crystal, symmetry, system, functional, remark, result, measured
CoSb3, Im-3, at 1.5 GPa, hybrid DFT (HSE06), -, theoretical minimum vertical band gap 0.844 eV, "CoSb3 (Im-3): band gap = 0.04 eV (from Shubnikov-de Haas data, p-type)"
trigonal SrFe2O6, "P-31m, trigonal", -, mBJ, not the ground state, theoretical VBM–CBM gap 0.97 eV, -
MgLiCuSnSe4, I-4, -, MS1, -, orientationally averaged effective hole mass (harmonic average) 0.456 m_e, -
monoclinic ordered InSe0.25S0.75, "Cm, monoclinic", biaxially strained by +1% in the (100) plane, r2SCAN50, -, theoretical VBM–CBM gap 3.47 eV, -
orthorhombic ordered Sn0.125Si0.875, "Amm2, orthorhombic", -, PET-OMAD-S (machine-learned potential), -, bulk modulus K 79 GPa, -
cubic Pt6CuSb, "Fm-3m, cubic", -, PET-OMat-S (machine-learned potential), -, formation energy per atom -0.16 eV per atom, -
trigonal ordered Cs1.5Rb0.5NaAs, "P3m1, trigonal", constrained to the Cs3RbNa2P2 lattice, DFT (PBEsol), without LO-TO splitting, top zone-centre optical mode 172 1/cm, -
zinc aluminate spinel, "Fd-3m, cubic", -2.25% [111] uniaxial strain, HSE06+BSE, -, index of refraction n at a wavelength of 589 nm accounting for electron-hole attraction 1.829, "unstrained ZnAl2O4 (gahnite, Fd-3m): refractive index = 1.82 (at 589 nm, natural mineral)"
PbSe2, Pa-3, "+2.4% biaxial strain in the (111) plane, other dimensions held", GFN1-xTB (tight binding), -, E_strain 14.64 meV per atom; mean in-plane stress (negative in compression) 3.443 GPa, -
trigonal WNbC, "P-3m1, trigonal", -, hybrid DFT (HSE06), -, theoretical VBM–CBM gap 0.00 eV, -
VMn3In2C2, P3m1, -, PET-OMat-S (machine-learned potential), -, lowest Γ-point phonon frequency excluding acoustic modes (imaginary reported as negative) 66.13 1/cm, -
Sn2S3Te, P-3m1, +1% biaxial strain in the (0001) plane, DD-r2SCANH, -, theoretical VBM–CBM gap 1.32 eV, -
GaAlB3N5, R3m, -, DFT (r2SCAN), -, formation energy per atom -0.90 eV per atom, -
orthorhombic ordered Sc0.25Ga0.5Al0.25N, "Cmmm, orthorhombic", -, PET-MAD-S 1.6 (machine-learned potential), -, "Hill shear modulus 162.8 GPa; VRH Young's modulus 399.5 GPa; isotropic Poisson ratio (VRH) 0.227; speed of sound (longitudinal, polycrystalline) 8.908 km s⁻¹; aggregate shear-wave velocity VS 5.293 km s⁻¹; elastic Debye temperature θD 822.4 K", -
monoclinic SrZrGe2O7, "C2, monoclinic", -, rigid-ion Morse (force field), -, "Hill shear modulus 51.28 GPa; VRH Young's modulus 136.1 GPa; isotropic Poisson ratio (VRH) 0.327; speed of sound (longitudinal, polycrystalline) 6.566 km s⁻¹; aggregate shear-wave velocity VS 3.328 km s⁻¹; elastic Debye temperature θD 458.4 K", -
Zr8Pt2AgAu, I4/mmm, -, DFT (r2SCAN), without LO-TO splitting, top zone-centre optical mode 233 1/cm, -
triclinic AgAuN4Te2, "P-1, triclinic", -, BEEF-vdW, -, orientationally averaged effective hole mass (harmonic average) 2.034 m_e; frequency of the highest optical mode at Γ in the computed cell 2420 1/cm, -
monoclinic Sc2Co2RuIr, "C2/m, monoclinic", -, DFT (r2SCAN), -, formation energy per atom -0.52 eV per atom, -
La2Y2PSbBi2, P2/m, -1.2% biaxial strain in the (100) plane, DFT (r2SCAN), -, largest La–ligand distance in the first coordination shell 3.257 angstrom; perpendicular strain ε⊥ along the (100) normal 1.102 %, -
trigonal GaAl5P5Sb, "P3m1, trigonal", -, hybrid DFT (HSE06), -, theoretical minimum vertical band gap 0.921 eV, -
tetra-auricupride (AuCu), -, -2.4% [001] uniaxial strain, DFT (r2SCAN), without LO-TO splitting, top zone-centre optical mode 193 1/cm, -
anticotunnite lithium oxide, -, -, rigid-ion Morse (force field), -, volume per atom 7.8 Å^3/atom, Li2O (Fm-3m): volume = 8.22 Å³/atom (diffraction)
tetragonal YScCu2O2Se2, "P4mm, tetragonal", -, TASK, -, theoretical minimum vertical band gap 2.273 eV, -
Au2AgAl, P4/mmm, -, HISS, -, lowest Γ-point phonon frequency excluding acoustic modes (imaginary reported as negative) 62.83 1/cm, -